DFT results

With r²SCAN, we obtain for Cu₅Sn₂Te₇ (C2, No. 5) a ΔH_f of -0.18 eV/atom.
Calculations on Ca₅Ga₂As₆ (Pbam, No. 55) with r²SCAN+rVV10 yield a ΔH_f of -1.14 eV/atom.
With r²SCAN, we obtain for Zr4ON3 (Cmmm) a ΔH_f of -2.12 eV/atom.
Calculations on La₃Zn₂Sn₂ (Immm, No. 71) with r²SCAN+rVV10 yield a ΔH_f of -0.74 eV/atom.
Calculations on CaTi₂SnO₆ (Pmn2₁, No. 31) with GGA-PBEsol yield a ΔH_f of -2.76 eV/atom.
With r²SCANh, we obtain for NaInSn₂ (P2₁2₁2₁, No. 19) a ΔH_f of -0.22 eV/atom.
With HSE06+D3, we obtain for ottemannite Sn₂S₃ a ΔH_f of -0.52 eV/atom. As measured, it has a formation enthalpy of -254 kJ/mol (at 298 K, by Knudsen effusion).
Calculations on ScAlGe (Cmcm, No. 63) with r²SCAN yield a ΔH_f of -0.64 eV/atom.
With r²SCAN, we obtain for ThFe₅Al₇ (Imm2, No. 44) a ΔH_f of -0.33 eV/atom.
Calculations on SrCu₄In₂ (I4/mcm, No. 140) with r²SCAN yield a ΔH_f of -0.19 eV/atom.
With r²SCAN, we obtain for Ag16Mg8Ga7AlF56 (C2/m) a ΔH_f of -2.60 eV/atom.
With r²SCAN+rVV10, we obtain for Ac2CI2 (R-3m) (no spin) a ΔH_f of -1.02 eV/atom.
Calculations on C15 CaAl₂ with r²SCAN yield a ΔH_f of -0.36 eV/atom. Experimentally, CaAl2 (Fd-3m) has a formation enthalpy of -100 kJ/mol.
With r²SCAN, we obtain for Ba₃SO₆ (Fm-3m, No. 225) a ΔH_f of -2.28 eV/atom.
With HSE06, we obtain for Na₂GeS₃ (P2₁/c, No. 14) a ΔH_f of -0.94 eV/atom.
Calculations on Y₂Co₁₅Ga₂ (R-3m, No. 166) with r²SCAN yield a ΔH_f of -0.09 eV/atom.
Calculations on Pd₂Te₃ (R-3m, No. 166) with r²SCAN+rVV10 yield a ΔH_f of -0.34 eV/atom.
Calculations on Sm₁₀Sb₃Te₃ (P-62m, No. 189) with r²SCAN+rVV10 yield a ΔH_f of -1.21 eV/atom.
Calculations on VSe₂I₂ (C2/m, No. 12) with r²SCAN yield a ΔH_f of -0.51 eV/atom.
Calculations on BaSrTi₂O₆ (I4mm, No. 107) with HSE06 yield a ΔH_f of -3.24 eV/atom.
With r²SCAN, we obtain for ZnSnBi₂ (I-42d, No. 122) a ΔH_f of 0.05 eV/atom.
With r²SCAN, we obtain for Ta2Si (Pnma) a ΔH_f of -0.58 eV/atom. When Ta2Si (tetragonal, I4/mcm) is measured, the formation enthalpy is -125.6 kJ/mol.
Calculations on sigma-Nb₂Al with r²SCAN yield a ΔH_f of -0.35 eV/atom.
With B3LYP, we obtain for Sr₂Hf₃O₈ (C2/m, No. 12) a ΔH_f of -3.66 eV/atom.
With r²SCAN+rVV10, we obtain for BaBiO₂Cl (Cmcm, No. 63) a ΔH_f of -2.30 eV/atom.
With r²SCAN, we obtain for NiAuSb₄ (P2₁/c, No. 14) a ΔH_f of -0.12 eV/atom.
With r²SCAN, we obtain for Ru₃Ir₅ (I-4m2, No. 119) a ΔH_f of -0.04 eV/atom.
Calculations on Sc₂FeGa₈ (P4/mmm, No. 123) with r²SCAN yield a ΔH_f of -0.41 eV/atom.
With r²SCAN, we obtain for ScTa3C4 (Cmmm) a ΔH_f of -0.80 eV/atom.
Calculations on Li2PdPt (R3m) with r²SCAN yield a ΔH_f of -0.52 eV/atom.
Calculations on HoRhSn (P-62m) with r²SCAN yield a ΔH_f of -0.98 eV/atom.
Calculations on Sr₃TeO₆ (R-3, No. 148) with GGA-PBEsol yield a ΔH_f of -2.40 eV/atom.